Calculated properties

Ag3ZnIn8 (space group Pm-3m), (1 1 1)-oriented surface, 11.3 Å film
functional: GGA-PBEsol
theoretical band-gap energy: 0.00 eV

RbLiCrO4 (space group P31c), neutral Rb vacancy, 42-atom cell
functional: r²SCAN
mean outward displacement of first-shell atoms from the defect site: 0.080 Å
maximum host-atom displacement Δr_max: 0.116 Å

ordered Mg0.25Zn0.75Se0.75Te0.25 (space group P3m1)
functional: HSE
E_f: -0.92 eV per atom

BaAg2GeS4 (space group I222), neutral germanium monovacancy, 32-atom cell, from the pure elements
functional: MACE-MPA-0+D3(BJ) (machine-learned potential)
defect formation energy: 3.55 eV

CsMgBi (space group P4/nmm), (1 0 0)-oriented surface, 10.0 Å film
functional: BLYP+D3(BJ)
theoretical E_g (direct): 0.770 eV

TiMnGaC (space group P6_3mc), (10-10)-oriented surface, 12.8 Å film
functional: GGA-PBEsol
density of states within about 0.2 eV of the Fermi energy: 0.655 states/eV per atom
DOS spin polarization near E_F: -8.80 %

SrScPt2In (space group I-4m2), neutral scandium monovacancy, 25-atom cell
functional: r2SCAN+SOC
density of states within about 0.4 eV of the Fermi energy: 0.558 states/eV per atom

Ta2Nb3VN6 (space group P-6m2), tungsten substitutional on niobium (site 2 of 2), 1 in 12
functional: GGA-PBEsol
ΔE_sub: 2.02 eV

ordered Sc0.5In0.5N (space group Pmc2_1), neutral nitrogen monovacancy (site 2 of 2), 32-atom cell
functional: HSE
remark: doubtful: the run may have ended in a false, metastable or unconverged electronic or spin state
theoretical largest gap near E_F: 1.952 eV
theoretical gap between the highest occupied and lowest unoccupied levels: 0.000 eV
net magnetic moment of the simulation cell (spin only): 0.250 μB
largest local magnetic moment (spin contribution): 0.031 μB

Mg4MnSTe4 (space group I-4), (1 0 0)-oriented surface, 14.7 Å film
functional: GGA-PBEsol
largest local magnetic moment (spin contribution): 4.257 μB

MgAg2Cu, (100) film, about 10 Å thick ({110} on the underlying tetragonal axes), with Cd for the outermost Ag
functional: HSE
density of states within about 0.2 eV of the Fermi energy: 0.243 states/eV per atom

hexagonal LaBr3 (space group P63/m), (0001) surface, 11.1 Å film
functional: HSE
theoretical E_g (direct): 4.572 eV
observed: bulk LaBr3 (P63/m): optical gap 5.4 eV (10 K, synchrotron luminescence excitation spectra)